triclinic BeCd3Zn2Te6 (space group P1) | DFT-HSE06 | computed largest spacing between adjacent energy levels near the Fermi level 1.976 eV | computed HOMO-LUMO energy gap ΔEHL 1.976 eV
wurtzite GaAs (space group P63mc) | RS-DDH | computed largest spacing between adjacent energy levels near the Fermi level 1.153 eV | computed HOMO-LUMO energy gap ΔEHL 1.153 eV; vs expt.: GaAs (cubic, F-43m): band gap = 1.35 eV
rhombohedral Sc6ReO12 (space group R-3) | DFT-r2SCAN | computed largest spacing between adjacent energy levels near the Fermi level 1.913 eV | computed HOMO-LUMO energy gap ΔEHL 0.425 eV
orpiment (As2S3) (space group P21/c), Br substituting for S (site 1 of 3), 4.17% Br | optPBE-vdW | computed largest spacing between adjacent energy levels near the Fermi level 1.169 eV | computed HOMO-LUMO energy gap ΔEHL 0.000 eV; vs expt.: undoped As2S3 (monoclinic alpha (orpiment), P21/c): band gap = 2.7 eV (optical absorption)
trigonal Ga4Al4Se7S (space group P3m1), neutral Al monovacancy (V_Al) (site 2 of 4), periodic cell with 48 atoms | RS-DDH (remark: doubtful) | computed largest spacing between adjacent energy levels near the Fermi level 0.445 eV | net magnetic moment of the simulation cell (spin only) 0.500 μ_B | highest spin magnetic moment among all atomic sites 0.030 μ_B
orthorhombic Cd3Se2Te (space group Fdd2) | DFT-HSE06 | computed largest spacing between adjacent energy levels near the Fermi level 1.405 eV | computed HOMO-LUMO energy gap ΔEHL 1.405 eV
triclinic ordered GaP0.5Sb0.5 (space group P1) | DFT-HSE06 | computed largest spacing between adjacent energy levels near the Fermi level 0.829 eV | computed HOMO-LUMO energy gap ΔEHL 0.829 eV
tetragonal CsK2PdF5 (space group P4/mbm), neutral antisite K on the Cs sublattice (K_Cs), periodic cell with 36 atoms | r²SCANh | computed largest spacing between adjacent energy levels near the Fermi level 4.029 eV | computed HOMO-LUMO energy gap ΔEHL 4.029 eV